monoclinic Tl$_2$SnMg$_2$Te$_4$ (space group C2/m, monoclinic) was studied in PET-OMAD-S (machine-learned potential) (remark: without LO-TO splitting), where its highest phonon wavenumber at q = 0 (without LO–TO splitting) equals 273 cm^-1.

cubic Rb$_2$SCl$_6$ (space group Fm$\bar{3}$m, cubic) was studied in PBEsol+D3(BJ) (remark: without LO-TO splitting), where its highest phonon wavenumber at q = 0 (without LO–TO splitting) equals 360 cm^-1.

orthorhombic Ti$_3$Ru (space group Immm, orthorhombic) ((001)-plane biaxial strain: -1%) was studied in DFT-r2SCAN (remark: without LO-TO splitting), where its highest phonon wavenumber at q = 0 (without LO–TO splitting) equals 293 cm^-1.

Within PET-OMAD-S (machine-learned potential), orthorhombic GeSi$_3$O$_8$ (space group Pmmm, orthorhombic) (remark: without LO-TO splitting) is found to have a highest phonon wavenumber at q = 0 (without LO–TO splitting) of 902 cm^-1.

Mg6SnS8 (space group Fm-3m) was studied in DFT-PBEsol (remark: without LO-TO splitting), where its highest phonon wavenumber at q = 0 (without LO–TO splitting) equals 359 cm^-1.

Nb3Rh (space group Pm-3n) (+0.5% uniaxial strain along [110]) was studied in PET-OMat-S (machine-learned potential) (remark: without LO-TO splitting), where its highest phonon wavenumber at q = 0 (without LO–TO splitting) equals 294 cm^-1.

trigonal Ca$_3$Bi$_2$ (space group P$\bar{3}$m1, trigonal) was studied in DFT-r2SCAN (remark: doubtful: it relaxed to a cell whose proportions differ from the given one's by over 8%; without LO-TO splitting), where its highest phonon wavenumber at q = 0 (without LO–TO splitting) equals 184 cm^-1.

As measured, unstrained BN (hexagonal, P63/mmc) has a highest zone-centre phonon of 1370 cm⁻¹ (Lorentz oscillator parameters from literature infrared data). wurtzite BN (under +1.12% shear between [1$\bar{1}$00] and [11$\bar{2}$0]) was studied in DFT-PBEsol (remark: without LO-TO splitting), where its highest phonon wavenumber at q = 0 (without LO–TO splitting) equals 1117 cm^-1.

Within rev-vdW-DF2, rhombohedral PtN$_2$O$_2$ (space group R$\bar{3}$m, rhombohedral) (remark: without LO-TO splitting) is found to have a highest phonon wavenumber at q = 0 (without LO–TO splitting) of 2430 cm^-1.

Within DFT-HSE06, orthorhombic NiCuAl (space group Cmcm, orthorhombic) (remark: without LO-TO splitting) is found to have a highest phonon wavenumber at q = 0 (without LO–TO splitting) of 334 cm^-1.

Within MACE-MPA-0 (machine-learned potential), trigonal Ti$_3$VC$_2$Ga$_2$ (space group P3m1, trigonal) (remark: without LO-TO splitting) is found to have a highest phonon wavenumber at q = 0 (without LO–TO splitting) of 571 cm^-1.

Within DFT-r2SCAN, tetragonal Ga$_5$PSb$_4$ (space group I$\bar{4}$, tetragonal) (remark: without LO-TO splitting) is found to have a highest phonon wavenumber at q = 0 (without LO–TO splitting) of 335 cm^-1.

monoclinic RuO$_4$ (space group C2/c, monoclinic) (at 1.5 gigapascals) was studied in r2SCAN+D3(BJ) (remark: without LO-TO splitting), where its highest phonon wavenumber at q = 0 (without LO–TO splitting) equals 995 cm^-1.

When unstrained Na2PdC2 (P-3m1) is measured, the highest zone-centre phonon is 1862 cm⁻¹ (powder, Raman). Within DFT-PBEsol, trigonal Na$_2$PdC$_2$ (space group P$\bar{3}$m1, trigonal) (uniaxial strain ∥ [0001]: -3.6%) (remark: without LO-TO splitting) is found to have a highest phonon wavenumber at q = 0 (without LO–TO splitting) of 1965 cm^-1.

Within rVV10, tetragonal AgIn$_2$SbTe$_2$ (space group I$\bar{4}$m2, tetragonal) (remark: without LO-TO splitting) is found to have a highest phonon wavenumber at q = 0 (without LO–TO splitting) of 166 cm^-1.

orthorhombic AuSbS$_2$ (space group Pnma, orthorhombic) was studied in rVV10 (remark: without LO-TO splitting), where its highest phonon wavenumber at q = 0 (without LO–TO splitting) equals 299 cm^-1.